Computed values

Calculations on LiLaO2 [P21/c] with HSE06 yield a bulk modulus in HSE06 of 107.5 GPa, a shear modulus in HSE06 of 53 GPa and a Young's modulus in HSE06 of 136 GPa. With HSE06, we obtain for CaLaAlO4 (calcium lanthanum aluminum oxide) [I4mm, no. 107] a bulk modulus in HSE06 of 169 GPa, a shear modulus in HSE06 of 92 GPa and a Young's modulus in HSE06 of 234 GPa. Calculations on AgCuZnGeTe4 [I-4, no. 82] with HSE06 yield a bulk modulus in HSE06 of 47 GPa, a shear modulus in HSE06 of 21 GPa and a Young's modulus in HSE06 of 55 GPa. Experiment gives ZnSiP2 (I-42d) a bulk modulus of 97.5 GPa (powder). With HSE06, we obtain for chalcopyrite-type zinc silicon diphosphide a bulk modulus in HSE06 of 92.2 GPa, a shear modulus in HSE06 of 58 GPa and a Young's modulus in HSE06 of 143 GPa. With HSE06, we obtain for trigonal diyttrium dioxide sulfide a bulk modulus in HSE06 of 126.2 GPa, a shear modulus in HSE06 of 71 GPa and a Young's modulus in HSE06 of 180 GPa. Calculations on YMoN3 [C2/c] with HSE06 yield a bulk modulus in HSE06 of 70.9 GPa, a shear modulus in HSE06 of 48 GPa and a Young's modulus in HSE06 of 116 GPa. With HSE06, we obtain for Y2V2O7 (yttrium vanadium oxide) [Fd-3m, no. 227] a bulk modulus in HSE06 of 216 GPa, a shear modulus in HSE06 of 102 GPa and a Young's modulus in HSE06 of 264 GPa. With HSE06, we obtain for calcium ferrite-type CaAl2O4 [Pnma, no. 62] a bulk modulus in HSE06 of 204 GPa, a shear modulus in HSE06 of 135 GPa and a Young's modulus in HSE06 of 332.6 GPa. With HSE06, we obtain for Hf4CN3 [R-3m, no. 166] a bulk modulus in HSE06 of 274 GPa, a shear modulus in HSE06 of 189 GPa and a Young's modulus in HSE06 of 461 GPa. Calculations on AgSbTe [Pnma] with HSE06 yield a bulk modulus in HSE06 of 36.7 GPa, a shear modulus in HSE06 of 12 GPa and a Young's modulus in HSE06 of 32 GPa. Calculations on HgPtTeO6 [P-31c] with HSE06 yield a bulk modulus in HSE06 of 129 GPa, a shear modulus in HSE06 of 36 GPa and a Young's modulus in HSE06 of 99 GPa. Calculations on CuNbF6 [R-3] with HSE06 (remark: relaxed again to an a axis 15% longer than its try's) yield a bulk modulus in HSE06 of 5 GPa, a shear modulus in HSE06 of 4 GPa and a Young's modulus in HSE06 of 10 GPa.